DFT results

ferroelectric LiNbO3 (R3c), +2% biaxial strain in the (0001) plane; PET-OMat-S (machine-learned potential); V/N 11.4 Å3/atom; vs measured: unstrained LiNbO3 (R3c): volume = 10.63 Å³/atom (293 K, diffraction)
CuPd2V (P4/mmm, no. 123); DFT-LDA; V/N 13.0 Å3/atom
Al7P4Sb3 (R3m, no. 160); BEEF-vdW; V/N 24.7 Å3/atom
AlF6Li2 (P-3m1, no. 164); GGA-PBEsol; V/N 17.6 Å3/atom
CdAl4P4Se (R3m); vdW-DF-cx; V/N 22.2 Å3/atom
GeRuZr2 (P2_1/m, no. 11); HSEsol; V/N 18.3 Å3/atom
Sr2SSe (P4/mmm), -0.75% biaxial strain in the (110) plane; PET-OMat-S+D3(BJ) (machine-learned potential); V/N 28.1 Å3/atom
MgY2Zn (P4/mmm); vdW-DF2; V/N 26.0 Å3/atom
Ga3AlN2As2 (Cmm2); DFT-LDA; V/N 15.8 Å3/atom
GaRh2Zn (P4/mmm, no. 123); DFT-LDA; V/N 12.9 Å3/atom
Ca2SSe (P4/mmm); GGA-PBEsol; V/N 23.8 Å3/atom
CoFe3Pd2 (P4/mmm, no. 123); GGA-PBEsol; V/N 12.5 Å3/atom
Mo3S2Se6Ti (P3m1, no. 156); GFN1-xTB (tight binding) (remark: doubtful: it relaxed to a cell whose proportions differ from the given one's by over 8%); V/N 19.4 Å3/atom
TaTiW3 (I4mm, no. 107); r²SCAN; V/N 16.3 Å3/atom
Ag4Zn2Ga (Cmmm); HSE03; V/N 17.7 Å3/atom
MgZr6Al (P4/mmm); DFT-LDA; V/N 20.4 Å3/atom
Al2Se3 (R-3c, no. 167); r²SCAN; V/N 20.5 Å3/atom; vs measured: Al2Se3 (Cc): volume = 24.63 Å³/atom (diffraction)
Al3Bi3Ga2P2 (R3m, no. 160); HSE; V/N 26.9 Å3/atom
B3In2Sb5 (R3m, no. 160); HSE; V/N 23.6 Å3/atom
rhombohedral Sb (R-3m), -3% biaxial strain in the (10-10) plane; PET-OMAD-S (machine-learned potential); V/N 28.6 Å3/atom; vs measured: unstrained Sb (R-3m): volume = 29.99 Å³/atom (78 K, diffraction)
wurtzite OZn (P6_3mc, no. 186), +1.6% biaxial strain in the (10-10) plane; PET-MAD-S 1.6 (machine-learned potential); V/N 12.0 Å3/atom; vs measured: unstrained OZn (P63mc): volume = 11.90 Å³/atom (293 K, diffraction)
SSeW (Cm, no. 8); BEEF-vdW; V/N 21.1 Å3/atom
stannite Cu2HgSiTe4 (I-42m, no. 121); GGA-PBEsol; V/N 27.4 Å3/atom
Zn4SSe2Te (P-4m2); GAM; V/N 25.3 Å3/atom